1. CaPd2Ge2 in I4/mmm, No. 139: DFT-PBE energy of formation -0.7 eV/atom
2. Hf4ZrNbN6 in P3m1, No. 156, -1.5% (0001) biaxial strain: DFT-PBE density of states within about 0.4 eV of the Fermi level 0.321 states/eV per atom, mean in-plane stress, positive in tension -7.236 GPa
3. BaPbSn2O6 in Amm2, No. 38: DFT-PBE density 7.770 g/cm³, mean distance to the nearest neighbour 2.196 Å, lattice constant a 4.195 Å, lattice constant b 8.354 Å, lattice constant c 8.268 Å, mean distance from the Ba site to its 4 nearest neighbours 2.800 Å
4. HfNi2Si2 in I4/mmm, No. 139: PBE+SOC density of states within about 0.2 eV of the Fermi level 0.537 states/eV per atom
5. cubic perovskite potassium lead tribromide: DFT-r2SCAN calculated band gap 2.0 eV
6. KLi6Sc in R-3m, No. 166: DFT-PBEsol energy of formation 0.2 eV/atom
7. marcasite-type RuSb2 in Pnnm, +2.4% biaxial strain in the (001) plane: PET-MAD-S 1.6+D3(BJ) (machine-learned potential) lowest optical phonon at the zone centre (negative if imaginary) 89.30 cm⁻¹
8. FeCoPt in Imm2, +1% uniaxial strain along [010]: DFT-PBEsol longest distance from Pt to its first shell of neighbours 2.624 Å, mean transverse strain -0.400 %
9. Fe2RhCo in P4/mmm, No. 123, +2.25% shear, axes [100] and [001]: DFT-PBEsol density of states within about 0.2 eV of the Fermi level 0.814 states/eV per atom, mean Fermi velocity 2.911 10⁵ m/s, spin polarisation near the Fermi level -63.78 %, largest spin moment on one atom 2.904 μB, energy relative to the unstrained cell 2.601 meV/atom, shear stress 3.049 GPa
10. TaWN2 in P4/mmm: TPSS density of states within about 0.2 eV of the Fermi level 0.476 states/eV per atom
11. MnNi2Ge2 in Cmcm, No. 63, +5.4% shear, axes [010] and [100]: DFT-PBE mean distance to the nearest neighbour 2.395 Å, shortest distance from Ni to its first shell of neighbours 2.340 Å, longest distance from Ni to its first shell of neighbours 2.769 Å
12. Ga2Al2N3As in P3m1: PBEsol+D3 volume 13 Å³/atom
13. DyNi3Au2 in P6/mmm, No. 191: DFT-PBE volume 16 Å³/atom
14. Sr2AlFeO6 in P4/mmm: HSEsol largest spin moment on one atom 2.946 μB
15. LaCu2 in P6/mmm, No. 191: DFT-PBE volume 21 Å³/atom; vs observed: volume 20.76 Å³/atom (diffraction)
16. cubic perovskite cesium calcium fluoride: GW (G0W0 from PBE) calculated band gap 10.2 eV
17. HfZrO4 in P4/mmm: SevenNet-l3i5 (machine-learned potential) volume 11 Å³/atom
18. VTaCSi in R3m, No. 160, +2.4% (0001) biaxial strain: DFT-r2SCAN density of states within about 0.2 eV of the Fermi level 0.813 states/eV per atom, mean Fermi velocity 3.719 10⁵ m/s
19. Zn2SnSe2Te in P3m1, No. 156, pressurized to 1.5 GPa: DFT-PBEsol (remark: doubtful: it relaxed to a cell whose proportions differ from the given one's by over 8%) density of states within about 0.2 eV of the Fermi level 0.138 states/eV per atom
20. In6AlGaP8 in Amm2: DFT-r2SCAN energy of formation -0.1 eV/atom
21. SnHf2MoS8 in P3m1, No. 156: MS2 (remark: doubtful: it includes the strain energy of another functional's geometry) energy of formation -1.0 eV/atom
22. HfTiN2 in Pmmn, No. 59, +0.75% (001) biaxial strain: DFT-PBE density of states within about 0.2 eV of the Fermi level 0.378 states/eV per atom, energy relative to the unstrained cell 2.018 meV/atom, mean in-plane stress, positive in tension 4.016 GPa
23. In4C3 in R-3m, No. 166: DFT-PBEsol volume 17 Å³/atom
24. MgCd3Sn4O8 in P3m1, No. 156: DFT-PBEsol hole mass (harmonic mean over directions) 0.922 m_e